First-principles data

MoWGe$_2$Si$_2$ in No. 65, (1,1) superlattice | r2SCAN | mean interatomic distance between molybdenum and its 10 nearest neighbouring atoms: 2.657 Å
scandium gallium sulfide (ScGaS$_3$), atomically thin sheet | HSE06 | calculated bandgap: 2.07 eV
B4 Co1 Fe1 Pd1 Pt1 in Pm, no. 6, 1 + 1 superlattice | LDA | cell volume per atom: 8.8 Å3/atom
zirconium titanium vanadium germanide (ZrTi$_2$VGe$_4$) in No. 47 | r2SCAN+rVV10 (remark: doubtful: it includes the strain energy of another functional's geometry) | heat of formation: -0.41 eV per atom
intermetallic Co$_2$Ir$_2$NiCu$_3$ in No. 3, (1,1) superlattice | PBE | calculated bandgap: 0.00 eV
GaAlP2 in P-4m2 | r2SCAN | average electron effective mass: 0.49 m₀
intermetallic Mg$_2$AuAgCd$_2$ in No. 187 | MACE-MPA-0 (machine-learned potential) | heat of formation: -0.21 eV per atom
Ta2SiS2, sheet | rev-vdW-DF2 (remark: doubtful: it includes the strain energy of another functional's geometry) | heat of formation: -0.61 eV per atom
Sr$_2$Ca$_2$As$_2$O in No. 139, (1,1) superlattice | r2SCAN | crystal density: 3.875 g/cm^3 | mean NN distance: 2.637 Å | unit cell dimension a: 4.805 Å | length of lattice vector c: 15.63 Å | mean interatomic distance between strontium and its 2 nearest neighbouring atoms: 2.403 Å | mean interatomic distance between calcium and its 2 nearest neighbouring atoms: 2.812 Å
B$_2$CTe, atomically thin sheet | LDA | electronic DOS in a window of about ±0.2 eV centered on the Fermi energy: 0.396 states/eV per atom
Cd2PCl, sheet | r2SCAN+D3(BJ) (remark: doubtful) | valence band maximum below the vacuum level: 4.41 eV
copper indium antimonide (Cu$_2$InSb) in No. 31 | PBE | electronic DOS in a window of about ±0.4 eV centered on the Fermi energy: 0.353 states/eV per atom
InGaPAs in P3m1 | HSE06 | calculated bandgap: 0.76 eV
Cd2SeTe in P3m1 | PBE+D3(BJ) | calculated bandgap: 0.25 eV
ScVSiGe in No. 6, (1,1) superlattice | LDA (remark: doubtful: it includes the strain energy of another functional's geometry) | heat of formation: -0.58 eV per atom
Ga2SeS, sheet, two layers, turned 180°, S over Ga | PBE+D3(BJ) | unit cell dimension a: 3.691 Å | mean NN distance: 2.419 Å | vertical distance between the top and bottom atoms: 12.64 Å | center-to-center interlayer distance: 7.891 Å
magnesium zinc oxide (MgZnO$_2$) in No. 26 | HSE06 | calculated bandgap: 3.84 eV [experimental value: MgZnO2 (alloy, P63mc): band gap 4.5 eV (film)]
Mg$_3$Sn$_3$S$_4$Se$_2$ in No. 10, (1,1) superlattice | HSE06 | calculated bandgap: 0.00 eV
cesium copper sulfide (CsCuS$_2$) in No. 63 | PBEsol | heat of formation: -0.60 eV per atom
hafnium tin chloride (HfSnCl$_8$) in No. 2, (2,2) superlattice | r2SCAN+D3(BJ) | crystal density: 3.605 g/cm^3 | mean NN distance: 2.380 Å | unit cell dimension a: 6.302 Å | unit cell dimension b: 7.268 Å | length of lattice vector c: 11.91 Å | mean interatomic distance between tin and its 6 nearest neighbouring atoms: 2.474 Å
tantalum tungsten nitride (TaWN) in No. 166, (2,2) superlattice | PBEsol | electronic DOS in a window of about ±0.4 eV centered on the Fermi energy: 0.482 states/eV per atom
indium aluminum nitride (InAlN$_2$) in No. 156 | vdW-DF-cx | heat of formation: -0.69 eV per atom
MgVAs2 in P63/mmc | PET-OMat-S (machine-learned potential) | cell volume per atom: 18.0 Å3/atom
titanium chromium cobalt antimonide (TiCrCo$_2$Sb$_2$) in No. 160 | r2SCAN (remark: doubtful) | net magnetic moment μ: 0.33 μ_B/atom